Crystal, Symmetry, System, Theory, Remark, Formation energy per atom [eV per atom], experiment
Ga3P2N, Cmc21, -, MACE-MPA-0 (machine-learned potential), -, -0.32, -
SrRu2As2, "I4/mmm, No. 139", -, DFT-PBE, doubtful: it includes the strain energy of another functional's geometry, -0.64, -
SbGaSe2Te, "R3m, No. 160", "two-dimensional (2D) nanosheet, layer count 1", PBE+D3(BJ), -, -0.22, -
HfZrTi2O8, P2, -, MACE-MPA-0 (machine-learned potential), -, -3.40, -
Mn2FeO6, "Cmce, No. 64", -, DFT (LDA), not the ground state; doubtful: it includes the strain energy of another functional's geometry, -1.75, -
Mg2Zn2CdO5, "Cm, No. 8", -, PBE+D3(BJ), doubtful: it includes the strain energy of another functional's geometry, -1.83, -
Ni2GeSi, P21/m, -, PET-OMat-S (machine-learned potential), -, -0.38, -
B2 IrAl, -, -, MACE-MPA-0 (machine-learned potential), -, -0.96, "formation enthalpy -185 kJ/mol, or -0.961 eV per atom (give or take 0.018, by direct synthesis calorimetry)"
Hf3Zr3Si2O16, "F222, No. 22", -, DFT-r2SCAN, -, -3.62, -
Mo2ReS3Se3, "Cm, No. 8", "two-dimensional (2D) nanosheet, layer count 1", PBE+D3(BJ), -, -0.55, -
3R-NbSe2, -, -, PET-MAD-S 1.6 (machine-learned potential), doubtful: it includes the strain energy of another functional's geometry, -0.97, -
MgSiTe3, "R3m, No. 160", "two-dimensional (2D) nanosheet, layer count 1", DFT-r2SCAN, doubtful: it includes the strain energy of another functional's geometry, -0.21, -